[GW (G₀W₀@PBE)] W4S4Se3Te (space group Pm): calculated lowest direct bandgap = 1.592 eV
[PBE0] O8Si3Ti (space group C2), in the GeSi3O8 lattice: calculated lowest direct bandgap = 7.084 eV
[PBE+D3(BJ)] Br4MgZn (space group P2/m), in the MgZnCl4 lattice: calculated lowest direct bandgap = 3.731 eV
[DFT (PBE)] orthorhombic perovskite strontium hafnate (space group Pnma), +2.4% (001) biaxial strain: calculated lowest direct bandgap = 4.075 eV; vs observed: SrHfO3 (Pnma): band gap 6.1 eV (film, spectroscopic ellipsometry)
[DFT (PBEsol)] GaPSZn (space group R3m): calculated lowest direct bandgap = 1.764 eV
[hybrid DFT (HSE06)] GeO6Pb2Zr (space group Amm2), -2.4% (100) biaxial strain: calculated lowest direct bandgap = 3.419 eV
[DFT (PBEsol)] SnSi2O6 (space group C2), -0.8% biaxial strain in the (001) plane: calculated lowest direct bandgap = 3.500 eV
[HSE03] GeO8Sn3 (space group I-42m), +2.4% (001) biaxial strain: calculated lowest direct bandgap = 2.147 eV
[GW (G₀W₀@PBEsol)] PtSiZr (space group F-43m): calculated lowest direct bandgap = 2.443 eV
[DFT (PBE)] zinc-blende SiGe (space group F-43m): calculated lowest direct bandgap = 1.575 eV
[HSE03] TiO2 (space group Pnma), +2.25% shear strain between [100] and [010]: calculated lowest direct bandgap = 4.701 eV; vs observed: unstrained TiO2 (anatase, I41/amd): smallest direct gap 3.5 eV
[DFT (PBE)] diamond cubic Si (space group Fd-3m): calculated lowest direct bandgap = 2.549 eV; vs observed: smallest direct gap 3.35 eV (diamond, 0 K, at zone centre)
[HSE06@PBE] O6SnSr2Zr (space group P4/mmm): calculated lowest direct bandgap = 4.769 eV
[hybrid DFT (HSE06)] HfTiS6, sheet: calculated lowest direct bandgap = 1.501 eV
[HSE06@PBE] InN2Y (space group P4/nmm), +1.5% (001) biaxial strain: calculated lowest direct bandgap = 1.968 eV
[PBE0@PBE] AgF4Li (space group P21/c), ε_[100] = +3%, uniaxial: calculated lowest direct bandgap = 4.536 eV